Task: estimate the DFT (r2SCAN) result for HgPb2B2O6 (space group R-3m, No. 166).
Answer: atomic volume 13 Å^3/atom

Task: estimate the DFT-PBEsol result for Zr2PbBaS6 (space group P4/mmm, No. 123).
Answer: computed minimum direct band gap 0.589 eV

Task: estimate the MACE-MPA-0 (machine-learned potential) result for high quartz (silica) (biaxial ε∥ = -1%, (10-10) plane).
Answer: atomic volume 14 Å^3/atom
Experiment gives unstrained SiO2 (P6222) a volume of 13.23 Å³/atom (diffraction).

Q: What does DFT-PBEsol give for Na2SrGeS4 (space group I-42m) (+3% uniaxial strain along [001])?
A: The elastic strain energy is 2.892 meV/atom and the uniaxial stress (+ tensile, − compressive) is 1.371 GPa.

Q: What does DFT-PBEsol give for Sn2PbBaO6 (space group Pm, No. 6)?
A: The electron effective mass is 0.22 m_e.

Task: estimate the PET-MAD-S 1.6 (machine-learned potential) result for PbGeSi14 (space group P-42m, No. 111).
Answer: enthalpy of formation 0.1 eV/atom

Task: estimate the MACE-MPA-0 (machine-learned potential) result for SnSi4 (space group Cm) (+2.4% biaxial strain in the (001) plane).
Answer: elastic strain energy 11.62 meV/atom and direction-averaged in-plane stress σip (positive for tension) 3.272 GPa

Q: What does RPBE give for Al3Ga3AsP5 (space group P1, No. 1)?
A: The direction-averaged hole mass mh (harmonic mean) is 0.268 m_e.

Task: estimate the DFT (r2SCAN) result for SnFeGe (space group Ima2) (spins alternating (110) planes) (remark: doubtful: it includes the strain energy of another functional's geometry).
Answer: energy relative to the ferromagnetically initialized state 153.9 meV per Fe atom

Q: What does DFT (r2SCAN) give for Al2YLaO6 (space group R32, No. 155)?
A: The electron effective mass is 1.19 m_e.

Task: estimate the DFT-PBE result for Zn2GeSiN4 (space group P21, No. 4).
Answer: computed minimum direct band gap 2.562 eV

Task: estimate the optB86b-vdW result for a nanosheet of PbPS3.
Answer: electron affinity 4.2 eV

Task: estimate the DFT-PBE result for CoPdSi2 (space group P21/m, No. 11).
Answer: enthalpy of formation -0.5 eV/atom

Task: estimate the PW91 result for TiFe2PbO6 (space group R3, No. 146).
Answer: total magnetic moment per atom 0.0 μ_B/atom

Q: What does DFT-PBE give for TiNbSe4 (space group Cmmm)?
A: The N(EF) is 0.569 states/eV per atom.

Task: estimate the DFT-PBEsol result for GePbC (space group P3m1).
Answer: enthalpy of formation 0.9 eV/atom